ArNi2F6 (space group Fd-3m) by r²SCAN+rVV10 => largest atomic moment 0.95 μB, magnetisation 0.20 T, size of the spin polarisation at Fermi level 100 %, lead of parallel spins over the best other order 56 meV per magnetic atom
Hf1 Si1 Ti1 (space group I4/mmm) by DFT (PBE) => largest atomic moment 0.05 μB, magnetisation 0.02 T, size of the spin polarisation at Fermi level 0.0 %
Ba2GdMoO6 (space group C2/m) by r²SCAN+U => largest atomic moment 6.83 μB, magnetisation 0.00 T, lead of parallel spins over the best other order -9 meV per magnetic atom
Co1 F6 Os1 (space group R-3) by r²SCAN+U (remark: the magnetic order is undecided) => largest atomic moment 2.62 μB, magnetisation 0.00 T, lead of parallel spins over the best other order -16.8 meV per magnetic atom
Ru2 Sc1 (space group Fd-3m) by DFT (r2SCAN) (remark: the magnetic order is undecided) => largest atomic moment 0.20 μB, magnetisation 0.07 T, size of the spin polarisation at Fermi level 40 %, lead of parallel spins over the best other order 3 meV per magnetic atom
RbGdO2 (space group R-3m) by hybrid DFT (HSE06) => largest atomic moment 6.89 μB, magnetisation 0.00 T, lead of parallel spins over the best other order -2 meV per magnetic atom
Au5 Mn1 Y3 (space group R-3) by DFT (r2SCAN) (remark: the magnetic order is undecided) => largest atomic moment 4.21 μB, magnetisation 0.00 T, size of the spin polarisation at Fermi level 0.0 %, lead of parallel spins over the best other order -4 meV per magnetic atom
B2 Fe2 Ga1 (space group Cmmm) by DFT (r2SCAN) => largest atomic moment 1.57 μB, magnetisation 0.77 T, size of the spin polarisation at Fermi level 39 %
Cr2S3 (space group Pbcn) by DFT (PBE) => largest atomic moment 2.70 μB, magnetisation 0.85 T, lead of parallel spins over the best other order 2 meV per magnetic atom [expt.: Cr2S3 (hexagonal): ordered moment 2.1 μB (for Cr, neutron diffraction)]
AgNiOsO4 (space group P2/m) by r²SCAN+U => largest atomic moment 1.62 μB, magnetisation 0.12 T, lead of parallel spins over the best other order -83 meV per magnetic atom
bismuth cuprate (space group I4cm) by DFT (r2SCAN) => largest atomic moment 0.60 μB, magnetisation 0.00 T, lead of parallel spins over the best other order -51 meV per magnetic atom [expt.: Bi2CuO4 (P4/ncc): ordered moment 0.93 μB (for Cu, 1.5 K, neutron powder diffraction)]
CrN (space group P63/mmc) by DFT (r2SCAN) => largest atomic moment 2.19 μB, magnetisation 0.00 T, lead of parallel spins over the best other order -422 meV per magnetic atom [expt.: CrN (phase not stated): ordered moment 2.36 μB (for Cr, 4.2 K, low-temperature distorted phase, neutron diffraction)]
BeCm2TiO6 (space group R3) by DFT (r2SCAN) => largest atomic moment 6.42 μB, magnetisation 0.00 T, lead of parallel spins over the best other order -7 meV per magnetic atom
Rb3Fe2Br2Cl7 (space group Cm) by r²SCAN+U+rVV10 => largest atomic moment 3.98 μB, magnetisation 0.00 T, lead of parallel spins over the best other order -10 meV per magnetic atom
CoMnS2 (space group Pmc21) by r²SCAN+rVV10 => largest atomic moment 4.06 μB, magnetisation 0.30 T, lead of parallel spins over the best other order -238 meV per magnetic atom
Mn1 Si4 V1 (space group P4/mmm) by DFT (r2SCAN) => largest atomic moment 1.25 μB, magnetisation 0.00 T, size of the spin polarisation at Fermi level 0.0 %, lead of parallel spins over the best other order -41 meV per magnetic atom